formula, symmetry, case, method, remark, result, measured
CuLuO3, Pnma, -, HSE06, -, formation energy -2.00 eV/atom, -
zinc-blende MgSe, F-43m, aluminum substitutional on magnesium, a hydrogen-like model (on r2SCAN+rVV10's band mass), a hydrogen-like estimate, "defect's donor level by HSE06, below the conduction-band bottom 0.07 eV; defect's deepest level by HSE06, from the nearer band edge 0.07 eV", -
In2BeGeN4, Pmn21, -, r2SCAN+rVV10, -, shear modulus 83 GPa; Young's modulus 213 GPa, -
NiBi12O20, I23, -, r2SCAN, the magnetic order is undecided, net magnetic moment 0.12 μB/atom, -
Fe3Ir8, C2/m, -, r2SCAN, -, energy of the cheapest swap of two unlike atoms 0.27 eV, -
CeIrSi, P213, -, r2SCAN, -, "spin polarisation of the current, negative for the minority spin 0.00 %; lowest plasma frequency of any direction 1.75 eV; highest plasma frequency of any direction 1.75 eV; resistivity times mean free path 40.1 10⁻¹⁶ Ω m²; resistivity times mean free path, along the best axis 40.1 10⁻¹⁶ Ω m²; resistivity times mean free path, along the worst axis 40.1 10⁻¹⁶ Ω m²", -
cubic Laves phase Ni2Hf(211), -, spin polarization neglected, PBEsol, -, work function 4.32 eV, -
Th3B2N3, Cmmm, "neutral vacancy on the nitrogen sublattice, N-rich growth conditions", r2SCAN, -, formation energy 4.09 eV, -
ZrCuGe, Pnma, -, PBEsol, -, bulk modulus 150 GPa, -
Al2SiTe, I-42d, neutral Te vacancy, r2SCANh, -, change of the net moment by a vacancy 0.00 μB, -
orthorhombic PdS2, Pbca, -, rev-vdW-DF2, -, volume 19.1 Å³/atom, volume = 18.99 Å³/atom (diffraction)
Co4TiGe3(112), P4/mmm, slab: large, r2SCAN, -, adsorption energy of O by r2SCAN -1.18 eV, -